Calculated properties

Ru<sub>4</sub>SnN<sub>2</sub>O (P-6m2); WC (remark: doubtful: it includes the strain energy of another functional's geometry); enthalpy of formation: 0.26 eV atom⁻¹
Sn<sub>5</sub>SSe<sub>3</sub>Te (R3m), +1.5% uniaxial strain along [0001]; PBEsol; theoretical band gap: 0.00 eV
Ti<sub>6</sub>Al<sub>2</sub>C (P-62m), on the lattice of Ti6Ga2C; HSE06; DOS within ~0.2 eV of E<sub>F</sub>: 0.404 states/eV per atom
SnZr2Se3Te3 (Cm); HSE06; DOS within ~0.2 eV of E<sub>F</sub>: 0.190 states/eV per atom
CrVO4-type indium orthophosphate; r2SCAN+D3(BJ) (remark: doubtful: it relaxed to a cell whose proportions differ from the given one's by over 8%); static dielectric constant: 9.5
seleninyl difluoride (Pca2<sub>1</sub>), at 4 GPa; r2SCAN+D4; V/N: 13.4 Å3/atom; vs experimental value: SeOF2 (Pca21) at ambient pressure: volume = 16.44 Å³/atom (diffraction)
B<sub>2</sub>NP (P-4m2); PBEsol (remark: without LO-TO splitting); maximum zone-center phonon frequency (no LO-TO splitting): 974 cm⁻¹
YZrBi (P4/nmm); HSE06; theoretical band gap: 0.00 eV
ScTiZr<sub>6</sub>Cu<sub>4</sub> (I4mm), +1.2% biaxial strain in the (001) plane; SevenNet-l3i5 (machine-learned potential); lowest Γ-point phonon frequency excluding acoustic modes (imaginary reported as negative): 50.17 cm⁻¹
MgZn<sub>3</sub>STe<sub>3</sub> (Pm); PBEsol; bulk modulus K: 49 GPa
AgZn<sub>2</sub>I<sub>5</sub> (P1), at 4.5 GPa; DSH; theoretical smallest direct gap: 3.822 eV
Cu<sub>2</sub>PbS<sub>2</sub>Se (Imm2); r2SCAN; mass per unit volume: 5.985 g/cm³; average distance from each atom to its closest neighbor: 2.354 angstrom; unit cell dimension a: 3.931 angstrom; lattice constant b: 12.20 angstrom; unit cell dimension c: 5.522 angstrom; mean bond length between the Pb site and its 4 nearest neighbours: 2.721 angstrom
NiAgIn<sub>4</sub> (P4/mmm); r2SCAN (remark: without LO-TO splitting); maximum zone-center phonon frequency (no LO-TO splitting): 187 cm⁻¹
InGa<sub>2</sub>AlP<sub>4</sub> (I-4); PBEsol; highest Γ-point phonon frequency of the simulation cell: 418.9 cm⁻¹; mixing energy relative to In<sub>3</sub>AlP<sub>4</sub> and Ga<sub>3</sub>AlP<sub>4</sub> in the I-42m structure: 7.375 meV/atom
β-wolfram, +1.5% biaxial strain in the (001) plane, other dimensions held; r2SCAN; lowest Γ-point phonon frequency excluding acoustic modes (imaginary reported as negative): 93.68 cm⁻¹
Rb2PbCd2Se4 (C2/m), +3% uniaxial strain along [010], other dimensions held; PBEsol (remark: without LO-TO splitting); maximum zone-center phonon frequency (no LO-TO splitting): 195 cm⁻¹
Ti3Ta3Si4 (Amm2); PET-OMAD-S (machine-learned potential); V/N: 15.1 Å3/atom
Rb<sub>3</sub>KS<sub>2</sub> (P-4m2); PBEsol; electron band mass: 0.34 mₑ
In2GaAlP4 (P3m1); LDA (remark: doubtful: it includes the strain energy of another functional's geometry); enthalpy of formation: -0.33 eV atom⁻¹
Fe5Ni3 (R32); PBEsol (remark: without LO-TO splitting); maximum zone-center phonon frequency (no LO-TO splitting): 372 cm⁻¹
NbVRuC (P-6m2); PBEsol; bulk modulus K: 263 GPa
InSbO<sub>2</sub> (R-3m); SG4; lowest Γ-point phonon frequency excluding acoustic modes (imaginary reported as negative): 68.74 cm⁻¹
tetragonal yttrium orthoniobate (I4<sub>1</sub>/a), +2.4% biaxial strain in the (001) plane, other dimensions held; PBEsol; lowest Γ-point phonon frequency excluding acoustic modes (imaginary reported as negative): 111.5 cm⁻¹; mean electronic dielectric constant ε<sub>∞</sub>: 4.765; long-wavelength refractive index n<sub>∞</sub> averaged over polarisation directions: 2.183; n<sub>e</sub> − n<sub>o</sub>: -0.081
ZrTi<sub>3</sub>N<sub>2</sub>S<sub>2</sub> (P3m1); r2SCAN; V/N: 12.9 Å3/atom